Calculated properties

With LDA, we obtain for zinc blende BP (+1.6% uniaxial strain along [001]) a volume per atom of 11.5 Å3/atom. Experimentally, unstrained BP (F-43m) has a volume of 11.77 Å³/atom (diffraction).
Calculations on 2H-SnS2 in P-3m1 (+1% biaxial strain in the (0001) plane, other dimensions held) with PBE+D3(BJ) yield a strain energy per atom of 2.008 meV/atom and an avg. in-plane stress (+ = tension) of 1.487 GPa.
Calculations on NbNaS2 in P6_3/mmc (-1% uniaxial strain along [0001]) with PBEsol yield a conduction-band effective mass of 0.55 mₑ.
Calculations on PbFCl-type LaSF (+3% biaxial strain in the (001) plane, other dimensions held) with PBE0@PBE yield a calculated band gap of 3.41 eV. In the lab, unstrained LaSF (P4/nmm) shows an optical gap of 2.8 eV (at an unstated temperature).
Calculations on ScIn2N3 in P-3m1 with PBEsol yield a minimum optical phonon frequency ω_min at the Γ point (imaginary modes negative) of 107.5 1/cm.
With PBEsol, we obtain for RbSe3Cl in R3m (remark: doubtful) a hole eff. mass (directional harmonic avg.) of 1.854 mₑ.
With PBEsol, we obtain for HfTaN in P4/nmm a D(E) averaged from about 0.2 eV below to about 0.2 eV above EF of 0.461 states/eV per atom, a GH of 84.70 GPa, an E_VRH of 225.5 GPa, a C11 of 379.8 GPa, a C12 of 178.4 GPa and a C13 of 152.8 GPa.
With PBEsol on HSE06 bands+SOC, we obtain for cubic InP in F-43m (+1% biaxial strain in the (110) plane) an orientation-averaged electron mobility at 300 K of 3919 cm²/Vs, a mean μe in the strained plane at 300 K of 3951 cm²/Vs, an electron mobility perpendicular to the strained plane at 300 K of 3855 cm²/Vs, a one-third of the trace of the hole mobility tensor at 300 K of 266.8 cm²/Vs, a hole mobility at 300 K averaged over directions in the strained plane of 128.4 cm²/Vs and a p-type carrier mobility at 300 K, perpendicular to the plane of applied strain of 543.5 cm²/Vs. When InP (cubic, -43m, F-43m) is measured, the electron mobility is 4600 cm²/(V s) (300 K, undoped). When unstrained InP (zincblende, F-43m) is measured, the hole mobility is 0.015 m²/(V s) (298 K).
With r2SCAN, we obtain for B1 HfC (-0.5% biaxial strain in the (110) plane) a D(E) averaged from about 0.2 eV below to about 0.2 eV above EF of 0.123 states/eV per atom, a directionally averaged bare plasma frequency of 3.660 eV, a (ρλ)_avg over directions of 28.17 10⁻¹⁶ Ω m², a strain energy per atom of 1.109 meV/atom and an avg. in-plane stress (+ = tension) of -2.884 GPa.
With GFN1-xTB (tight binding), we obtain for lonsdaleite Si (+0.8% uniaxial strain along [11-20]) a strain energy per atom of 0.553 meV/atom and a uniaxial stress σ (positive in tension) of 1.005 GPa.
With LDA, we obtain for GaYN2 in P3m1 a ΔHf of -1.16 eV atom⁻¹.
With PBEsol, we obtain for ZnBeS2 in P3m1 (-1% uniaxial strain along [0001]) an average lateral strain of 0.237 %.
Calculations on PdTe2 in P-3m1 (-0.8% biaxial strain in the (0001) plane) with PBE yield a D(E) averaged from about 0.2 eV below to about 0.2 eV above EF of 0.462 states/eV per atom and an average Fermi velocity of 7.162 10⁵ m/s.
With PBE, we obtain for TiC in Fm-3m (on the lattice of ZrC) a C44 of 125.5 GPa, an isotropic Poisson ratio (VRH) of 0.121, a polycrystalline longitudinal sound velocity of 6.811 km s⁻¹, a transverse acoustic velocity vT in polycrystalline form of 4.473 km s⁻¹ and a Debye temperature from elastic wave velocities of 620.5 K. Experimentally, unstrained TiC (phase not stated) has a Poisson's ratio of 0.19 (near-stoichiometric).
With PBEsol, we obtain for Na4H3Cl in Pm-3m a hole eff. mass (directional harmonic avg.) of 1.299 mₑ, a GH of 17.44 GPa, an E_VRH of 42.20 GPa, a highest phonon frequency at q = 0 for the cell used in the calculation of 661.2 1/cm, a mixing energy relative to NaCl and NaH in the Fm-3m structure of 67.09 meV/atom and an isotropic Poisson ratio (VRH) of 0.210.
With vdW-DF-cx, we obtain for Al3PAs2 in I-4m2 a ΔHf of -0.52 eV atom⁻¹.